First-principles data

monoclinic barium lanthanum oxide (Ba₂La₂O₅) (P2₁/c)
functional: HSE06
calculated band-gap energy: 5.30 eV

Ba4Pt3O9 (P1)
functional: HSE06
calculated band-gap energy: 3.38 eV

monoclinic titanium tin oxide (Ti₉SnO₂₀) (C2/m)
functional: r2SCAN
calculated band-gap energy: 2.26 eV

orthorhombic iron palladium aluminum boride (Fe₂PdAl₂B₂) (Cmmm)
functional: r2SCAN
calculated band-gap energy: 0.00 eV

orthorhombic Y-Ir compound Y₃Ir (Pnma)
functional: r2SCAN
calculated band-gap energy: 0.00 eV
lab value: band gap 0 eV (metallic, no gap)

Zr2Nb2C3 (C2/m)
functional: r2SCAN+rVV10
calculated band-gap energy: 0.00 eV

orthorhombic Sc₂GeSe (Cmcm)
functional: r2SCAN
calculated band-gap energy: 0.00 eV

tetragonal BeZnSi₂As₄ (I-42m)
functional: HSE06
calculated band-gap energy: 1.15 eV

cubic gallium bismuth arsenide (Ga₈BiAs₇) (F-43m)
functional: r2SCAN+rVV10
remark: without spin-orbit coupling
calculated band-gap energy: 0.28 eV

defect chalcopyrite ZnGa2S4 (I-4)
functional: HSE06+D3
calculated band-gap energy: 3.69 eV

rhombohedral Y₄TeS₂ (R-3m)
functional: r2SCAN+rVV10
calculated band-gap energy: 0.00 eV

monoclinic cesium iron fluoride (CsFeF₃) (C2/c)
functional: r2SCAN+U
calculated band-gap energy: 3.35 eV

Cd(OH)Cl (P63mc)
functional: DD-r2SCANH with spin-orbit coupling
calculated band-gap energy: 5.49 eV

tetragonal calcium ruthenium silicide (CaRu₂Si₂) (I4/mmm)
functional: r2SCAN
calculated band-gap energy: 0.00 eV

monoclinic SrSeO₄ (P2₁/c)
functional: HSE06+D3
calculated band-gap energy: 6.18 eV

LiTl4F5 (I4/m)
functional: HSE06
calculated band-gap energy: 2.98 eV

cubic ordered GaAs₀.₈₇₅P₀.₁₂₅ (F-43m)
functional: evGW0
calculated band-gap energy: 1.70 eV

orthorhombic ordered Ba₀.₅Sr₀.₅Dy₂O₄ (Pmc2₁)
functional: HSE06
remark: 4f levels left out
calculated band-gap energy: 4.90 eV

D019 Sc₃In
functional: r2SCAN+rVV10
calculated band-gap energy: 0.00 eV

cubic LiBC₄N₄ (P-43m)
functional: HSE06
calculated band-gap energy: 8.10 eV

trigonal magnesium tantalum oxide (Mg₃Ta₆O₁₁) (P-3m1)
functional: DD-RSH-CAM with spin-orbit coupling
calculated band-gap energy: 1.50 eV

Ba3Lu4O9 (R3)
functional: DD-r2SCANH with spin-orbit coupling
calculated band-gap energy: 6.02 eV
lab value: band gap 5.64 eV (powder, diffuse reflectance)

cubic Ti-Nb-Pd compound Ti₂NbPd (Fm-3m)
functional: r2SCAN+rVV10
calculated band-gap energy: 0.00 eV

monoclinic titanium tantalum carbide (Ti₄TaC₄) (C2/m)
functional: r2SCAN
calculated band-gap energy: 0.00 eV

hexagonal FeInO₃
functional: HSE06
calculated band-gap energy: 3.10 eV

tetragonal ordered LiSn₀.₅Si₀.₅S₂ (I-42m)
functional: HSE06
calculated band-gap energy: 2.53 eV

triclinic lithium zinc gallium sulfide (LiZn₃GaS₅) (P1)
functional: r2SCAN+rVV10
calculated band-gap energy: 3.04 eV

monoclinic rubidium lutetium beryllium fluoride (RbLuBeF₆) (P2₁/m)
functional: HSE06
calculated band-gap energy: 9.62 eV

monoclinic copper cadmium gallium sulfide (CuCdGaS₃) (Cm)
functional: DD-r2SCANH with spin-orbit coupling
calculated band-gap energy: 1.57 eV

triclinic KC₃O₅N₄H (P-1)
functional: r2SCAN+rVV10
calculated band-gap energy: 2.93 eV

orthorhombic TiGeTe₄ (Cmc2₁)
functional: HSE06
calculated band-gap energy: 0.62 eV

cubic La-Au-Bi compound La₃Au₃Bi₄ (I-43d)
functional: HSE06
calculated band-gap energy: 0.77 eV